rhombohedral CuZnPb₂O₆ in R3
functional: DFT-PBE
spin polarisation in the vicinity of the Fermi level: -87.10 %

tetragonal La₃Ti₂FeO₉ in P4/mmm, at p = 16 GPa
functional: DFT-PBEsol
calculated VBM–CBM gap: 0.00 eV

CoCl2, sheet
functional: DFT (LDA)
total magnetic moment per atom: 1.00 μB per atom

monoclinic Se₅Te in C2, ε_biax = -3% in the (010) plane
functional: PBE0@PBE
remark: doubtful: the step to a band edge, which was taken from another method's bands, may not hold here
calculated VBM–CBM gap: 1.17 eV

CsPbClI2 in P4/mmm
functional: DFT-PBE
formation enthalpy: -1.27 eV per atom

orthorhombic CdZnMn₄O₈ in F222, ε_biax = +3% in the (001) plane
functional: LAK
largest local spin magnetic moment μ_spin: 3.692 Bohr magnetons

hexagonal InAlO₃ in P6₃/mmc, ε_biax = +1.5% in the (0001) plane
functional: GW (G₀W₀@PBE)
calculated smallest direct gap: 4.264 eV

trigonal Ta₃Nb₃V₂N₈ in P3m1
functional: DFT-r2SCAN
a: 2.906 Å
c: 22.58 Å
D_calc: 10.41 g cm⁻³
mean nearest-neighbour (NN) spacing: 2.180 Å
smallest first-neighbour distance of niobium: 2.213 Å
distance from niobium to the furthest atom in its first coordination sphere: 2.224 Å

tetragonal AlNbO₄ (aluminum niobate) in P4̄m2
functional: DFT-PBE
volume: 10.0 Å3/atom

cubic Ta (tantalum) in Fm3̄m
functional: DFT-PBE
volume: 18.9 Å3/atom
measured: Ta (P-421m): volume 18.41 Å³/atom (diffraction)

trigonal Ge₃C in P3m1
functional: GFN1-xTB (tight binding)
volume: 18.4 Å3/atom

rhombohedral LiSbTe₂ in R3̄m
functional: GW (G₀W₀@PBE)
calculated smallest direct gap: 1.118 eV